DFT results

Within r²SCAN+D3(BJ)-ATM, Rb3TeF (No. 221) is found to have an εs of 8. Lu2C3N6 (No. 167) (+0.8% uniaxial strain along [1-100]) was studied in PBEsol, where its εs equals 9. Ba6Se3TeS2 (No. 12) was studied in PBEsol, where its εs equals 15. YLuVAsO8 (I-4m2) was studied in r2SCAN, where its εs equals 10. Within r2SCAN, AlGa2ScN4 (No. 82) is found to have an εs of 10. In experiments on unstrained AlLaO3 (perovskite, R-3c), the static permittivity is 23 (ceramic, at microwave frequency). Within r2SCAN, rhombohedral AlLaO3 (-4.5% biaxial strain in the (0001) plane) is found to have an εs of 23. In experiments on unstrained CdS (P63mc), the static permittivity is 8.9 (300 K). Within r2SCAN, wurtzite CdS (-2% uniaxial strain along [0001]) is found to have an εs of 9. AlIrBe4 (No. 216) was studied in PBEsol (remark: doubtful), where its εs equals 30. Within PBEsol, RbK5Te2F2 (No. 139) is found to have an εs of 10. When TiBaO3 (R3m) is measured, the static permittivity is 500 (trigonal perovskite, 173 to 203 K, approximate, below 100 MHz). rhombohedral TiBaO3 was studied in PBEsol (remark: doubtful: two programs disagree under PBEsol), where its εs equals 57. Within r2SCAN, MgAg2GeS4 (I-4) is found to have an εs of 8. Within r2SCAN, Al5P2SbAs2 (No. 5) is found to have an εs of 10. Al4AsP3 (No. 156) was studied in LDA, where its εs equals 11. Within r2SCAN, InScAg2S4 (No. 82) (+3.6% shear strain between [001] and [100]) is found to have an εs of 9. Zn4Cd2S2TeSe3 (No. 5) (on the lattice of Mg2Zn4S2TeSe3) was studied in PBEsol (remark: doubtful), where its εs equals 10. CsKLi2ZrTe4 (P2) (on the lattice of CsKLi2ZrSe4) was studied in r2SCAN, where its εs equals 8. Within r2SCAN, Cs2TeS2 (No. 36) is found to have an εs of 8. Pb2SeBr2 (R-3m) was studied in LDA (remark: doubtful), where its εs equals 30. Within r²SCAN+D4, KCsSe (No. 166) is found to have an εs of 6. Experimentally, ZnS (sphalerite, F-43m) has a static permittivity of 8.32 (single crystal, clamped (constant strain)). Within PBEsol, 4H-ZnS (No. 186) is found to have an εs of 9. Within r2SCAN, CsBrF2 (Pnnm) is found to have an εs of 5. Experiment gives SnLa2MgO6 (P21/c) a static permittivity of 19.7 (powder, Hakki-Coleman microwave resonator). SnLa2MgO6 (No. 148) was studied in PBEsol, where its εs equals 79. Within PBEsol, Mg3HgS4 (P-43m) is found to have an εs of 9. Al3InSb4 (No. 121) (-2% biaxial strain in the (100) plane) was studied in PBEsol (remark: doubtful), where its εs equals 14.